| compound | symmetry | case | expt. | theory | remark | result |
|---|---|---|---|---|---|---|
| CdGeAs<sub>2</sub> | Aem2, orthorhombic | (100) biaxial strain, ε<sub>∥</sub> = +1.6%, ε<sub>⊥</sub> = 0 | unstrained CdGeAs2 (I-42d): band gap 0.57 eV | HSE06 hybrid DFT | - | theoretical energy gap 0.00 eV |
| Na2MgSe2 | Ibam | - | - | DFT-LDA | - | average electron effective mass 0.20 m0 |
| γ-CoV<sub>2</sub>O<sub>6</sub> | - | - | volume 11.04 Å³/atom (diffraction) | PBE+U | - | atomic volume 11.6 Å^3/atom |
| hcp Ag | - | - | - | optB88-vdW | - | DOS near E<sub>F</sub> (about ±0.2 eV) 0.282 states/eV per atom; mean Fermi velocity ⟨v<sub>F</sub>⟩ 13.58 10⁵ m/s |
| lithium silver hydride LiAgH<sub>2</sub> | Pmn2<sub>1</sub>, orthorhombic | - | - | DFT-LDA | - | directional harmonic mean hole mass ⟨1/m<sub>h</sub>*⟩⁻¹ 0.342 m0; G<sub>Hill</sub> 25.77 GPa; VRH Young's modulus 67.49 GPa; ν<sub>VRH</sub> 0.309; longitudinal wave velocity of the polycrystalline aggregate 4.306 km s⁻¹ |
| wurtzite SnC | P6<sub>3</sub>mc, hexagonal | - | - | HSE06+SOC | - | theoretical min. direct gap 1.806 eV |
| SnMoS<sub>2</sub>Se<sub>2</sub> | - | ultrathin sheet | - | DFT-LDA | - | work function φ 5.91 eV |
| K2Fe3ZrF12 | R-3m | - | - | PBE+U | - | unit cell dimension a 7.454 angstrom; c-axis lattice parameter 19.92 angstrom |
| ordered Si<sub>0.5</sub>Ge<sub>0.5</sub> | P6<sub>3</sub>/mmc, hexagonal | - | - | PET-OMat-S (machine-learned potential) | doubtful: it relaxed to a cell whose proportions differ from the given one's by over 8% | structural energy difference relative to the P21 form 373.2 meV atom⁻¹ |
| ZnCo2Ge | Fm-3m | - | - | r2SCAN meta-GGA | - | magnetic moment per atom 0.22 Bohr magnetons per atom |
| TaNbSeSTe<sub>2</sub> | P3m1, trigonal | P = 8 GPa | - | r2SCAN+D3(BJ) | - | unit cell dimension a 3.425 angstrom; c-axis lattice parameter 24.95 angstrom; mass density 8.387 g/cc; mean distance to the closest neighbouring atom 2.582 angstrom; minimum first-shell coordination distance d<sub>min</sub> of S 2.437 angstrom; maximum first-shell S–neighbour separation r<sub>max</sub> 2.440 angstrom |
| MgTi2O4 | Fd-3m | - | - | r2SCAN meta-GGA | - | atomic volume 10.8 Å^3/atom |
| L12 Ni<sub>3</sub>Ge | - | - | C11 263 GPa (single crystal), C12 143 GPa (L12) | DFT-LDA | - | DOS near E<sub>F</sub> (about ±0.2 eV) 0.562 states/eV per atom; mean Fermi velocity ⟨v<sub>F</sub>⟩ 1.490 10⁵ m/s; G<sub>Hill</sub> 104.9 GPa; VRH Young's modulus 275.4 GPa; c<sub>11</sub> 351.3 GPa; c<sub>12</sub> 191.1 GPa |
| VNbTa2Ge2 | P3m1, #156 | - | - | DFT (PBE) | - | atomic volume 17.5 Å^3/atom |
| hafnium zirconium titanium oxide Hf<sub>2</sub>ZrTiO<sub>8</sub> | Pmm2, orthorhombic | (001) in-plane biaxial strain of +2% | - | DFT (PBEsol) | - | directional harmonic mean hole mass ⟨1/m<sub>h</sub>*⟩⁻¹ 2.405 m0; energy relative to the unstrained structure 4.862 meV atom⁻¹; mean in-plane stress σ<sub>∥</sub> (positive = tensile) 1.964 GPa |
| barium iron tantalum oxide Ba<sub>2</sub>FeTaO<sub>6</sub> | Fm-3m, cubic | - | - | DFT (PBE) | - | formation enthalpy -2.56 eV atom⁻¹ |
| silver gallium antimonide Ag<sub>6</sub>GaSb | Pmm2, orthorhombic | -1.5% axial strain in the [100] direction | - | r2SCAN meta-GGA | - | maximum first-shell Ag–neighbour separation r<sub>max</sub> 3.231 angstrom; average lateral strain 0.625 % |
| ZnSiN<sub>2</sub> | R3m, rhombohedral | - | - | DFT-LDA | doubtful | total (electronic + ionic) dielectric constant 10.3 |
| intermetallic Ti<sub>4</sub>CrFe<sub>2</sub>Ni | R3m, rhombohedral | - | - | DFT (PBE) | - | DOS near E<sub>F</sub> (about ±0.2 eV) 0.721 states/eV per atom |
| cubic CdS | F-43m, cubic | - | volume 24.81 Å³/atom (diffraction) | r2SCAN meta-GGA | - | atomic volume 25.5 Å^3/atom |
| potassium palladium chloride K<sub>2</sub>PdCl<sub>4</sub> | P4/mmm, tetragonal | (100) in-plane biaxial strain of +1.2% | unstrained K2PdCl4 (P4/mmm): optical gap 1.83 eV (single crystal, 8 K, optical absorption) | r2SCAN meta-GGA | - | theoretical energy gap 1.71 eV |
| ordered Mg<sub>0.5</sub>Hg<sub>0.5</sub>S | R3m, rhombohedral | (0001) in-plane biaxial strain of -2.4% | - | DFT-LDA | - | atomic volume 22.8 Å^3/atom |
| K<sub>2</sub>OsCl<sub>4</sub>Br<sub>2</sub> | Imm2, orthorhombic | - | - | revTPSS | doubtful: it includes the strain energy of another functional's geometry | formation enthalpy -1.08 eV atom⁻¹ |
| BaAlGeH | P3m1 | - | volume 21.32 Å³/atom (300 K, diffraction) | PET-MAD-S 1.6 (machine-learned potential) | - | atomic volume 21.5 Å^3/atom |